{"compound": "AgAsBaSr", "space_group": "F-43m, #216", "method": "PET-MAD-S 1.6 (machine-learned potential)", "isotropic shear modulus μ (Hill approximation) [GPa]": 18.95, "Hill-averaged Young's modulus [GPa]": 48.57, "C11 [GPa]": 78.88, "C12 [GPa]": 16.08, "C44 [GPa]": 13.35, "Poisson's ratio ν_H in the Hill approximation": 0.281}
{"compound": "Co8P8Te5Se3", "space_group": "P1", "system": "-3% biaxial strain in the (001) plane", "method": "GGA-PBEsol", "hole effective mass (harmonic mean over directions) [m_e]": 0.353, "total energy per atom referenced to zero strain [meV atom⁻¹]": 34.10, "average of the two in-plane principal stresses (tension taken as positive) [GPa]": -12.41}
{"compound": "Pt5ZnP", "space_group": "P4/mmm", "method": "GGA-PBEsol", "electronic DOS in a window of about ±0.2 eV centered on the Fermi energy [states/eV per atom]": 0.451}
{"compound": "CdIn2O6Si", "space_group": "R3, #146", "method": "r2SCAN0", "theoretical direct band gap [eV]": 4.079}
{"compound": "Al2CHf2", "space_group": "R-3m, #166", "method": "HSE", "lowest zone-center optical phonon frequency (negative if imaginary) [cm-1]": 94.34}
{"compound": "scandium oxyiodide", "space_group": "Pmmn, #59", "method": "rVV10", "electron band mass [m_e]": 1.38}
{"compound": "MoSe6TiW", "space_group": "P3m1, #156", "method": "PBEsol+DMFT", "long-time d-shell moment in the paramagnet (maximum over sites) [Bohr magnetons]": 0.037, "maximum instantaneous local moment of a d shell [Bohr magnetons]": 1.765}
{"compound": "Cl2CrF", "space_group": "Immm, #71", "method": "r2SCAN+rVV10", "hole effective mass (harmonic mean over directions) [m_e]": 1.947, "maximum atom-resolved spin moment [Bohr magnetons]": 2.906}
{"compound": "Ba4Co", "space_group": "Pm-3m, #221", "method": "MS-B86bl", "mean atomic volume [Å3/atom]": 49.9}
{"compound": "ordered In0.25Al0.75P0.75Sb0.25", "space_group": "Pmm2, #25", "system": "-1% strain applied along the [001] axis", "method": "r²SCAN", "remark": "doubtful", "hole effective mass (harmonic mean over directions) [m_e]": 0.289}
{"compound": "Ag2Ge3HgYb3", "space_group": "Cm, #8", "method": "SevenNet-l3i5 (machine-learned potential)", "B_0 [GPa]": 58}
{"compound": "Nb2Ti3V4", "space_group": "P-3m1, #164", "system": "ε_biax = +1% in the (0001) plane", "method": "AM05", "electronic DOS in a window of about ±0.2 eV centered on the Fermi energy [states/eV per atom]": 1.198}
{"compound": "C7H4NiO2S7", "space_group": "C2/c", "method": "optB88-vdW+U", "mean atomic volume [Å3/atom]": 14.8, "observed": "volume 15.38 Å³/atom (diffraction)"}
{"compound": "BaMn4P4Y", "space_group": "P4/mmm, #123", "method": "SevenNet-l3i5 (machine-learned potential)", "isotropic shear modulus μ (Hill approximation) [GPa]": 52.08, "Hill-averaged Young's modulus [GPa]": 132.3, "C11 [GPa]": 186.9, "C12 [GPa]": 72.49, "C13 [GPa]": 65.50, "C33 [GPa]": 111.5}
{"compound": "BaZn2Bi2", "space_group": "I4/mmm", "system": "+1.5% uniaxial strain along [110], other dimensions held", "method": "r²SCAN", "electronic DOS in a window of about ±0.2 eV centered on the Fermi energy [states/eV per atom]": 0.250, "σ (uniaxial, tension positive) [GPa]": 0.783}
{"compound": "La4Ni2PdPt", "space_group": "Pmm2, #25", "method": "r²SCAN", "E_f [eV per atom]": -0.65}
{"compound": "CaAu4In2", "space_group": "I4/mmm", "system": "-2% biaxial strain in the (100) plane", "method": "M06-SX", "electronic DOS in a window of about ±0.2 eV centered on the Fermi energy [states/eV per atom]": 0.245}
{"compound": "Hf3Se4Te2", "space_group": "C2/m", "method": "HSE06+D3(BJ)", "theoretical energy gap [eV]": 0.46}
{"compound": "C4Fe8Ga", "space_group": "I4/m, #87", "method": "GGA-PBEsol", "electronic DOS in a window of about ±0.4 eV centered on the Fermi energy [states/eV per atom]": 0.955, "spin polarisation of the electronic states near the Fermi level [%]": -48.65, "maximum atom-resolved spin moment [Bohr magnetons]": 1.381}
{"compound": "Mg3S2Se", "space_group": "R3m, #160", "method": "PET-OMat-S (machine-learned potential)", "B_0 [GPa]": 50}
{"compound": "Ag3Mn3VTe8", "space_group": "R-3m", "method": "HSE", "maximum atom-resolved spin moment [Bohr magnetons]": 4.158}
{"compound": "C2H4N4", "space_group": "P21/c, #14", "system": "at a pressure of 0.5 GPa", "method": "r2SCAN+D3(BJ)", "electron band mass [m_e]": 1.23}
{"compound": "GaInPt", "space_group": "P4/nmm, #129", "method": "GGA-PBEsol", "mean atomic volume [Å3/atom]": 19.4}
{"compound": "Ru4Sc3Zr", "space_group": "C2/m, #12", "method": "HSEsol", "theoretical energy gap [eV]": 0.00}
{"compound": "Ag2BaGeS3Se", "space_group": "P21, #4", "method": "HSE", "a [angstrom]": 7.138, "b-axis length [angstrom]": 6.809, "length of lattice vector c [angstrom]": 8.191, "density [g/cc]": 5.013, "⟨d_NN⟩ [angstrom]": 2.432, "β (conventional cell) [deg]": 90.61}
{"compound": "BaSb2O6", "space_group": "P-31m", "method": "MACE-MPA-0 (machine-learned potential)", "mean atomic volume [Å3/atom]": 16.4, "observed": "volume 15.59 Å³/atom (294 K, diffraction)"}
{"compound": "MnIrCoGe", "space_group": "F-43m", "method": "r²SCAN", "E_f [eV per atom]": -0.36}
{"compound": "wolframite-type nickel molybdate", "space_group": "P2/c, #13", "method": "HSE", "magnetic moment per atom [μB per atom]": 0.33}
{"compound": "UPdAs2", "space_group": "P4/nmm", "method": "GGA-PBEsol", "mean atomic volume [Å3/atom]": 18.1}
{"compound": "C26H12Br4FeO2S12", "space_group": "C2/c, #15", "system": "ε_biax = +2% in the (001) plane", "method": "DFT-LDA", "electronic DOS in a window of about ±0.4 eV centered on the Fermi energy [states/eV per atom]": 0.095, "spin polarisation of the electronic states near the Fermi level [%]": -38.68, "maximum atom-resolved spin moment [Bohr magnetons]": 3.584}
{"compound": "C6H4N2Se", "space_group": "P21/c, #14", "system": "at a pressure of 1.5 GPa", "method": "PET-OMAD-S+D3(BJ) (machine-learned potential)", "remark": "without LO-TO splitting", "highest-frequency Γ mode without LO–TO splitting [cm-1]": 3115}
{"compound": "C10H8Cl2CuI2N2", "space_group": "P-1, #2", "system": "+1% strain applied along the [100] axis", "method": "HSEsol", "theoretical energy gap [eV]": 2.87}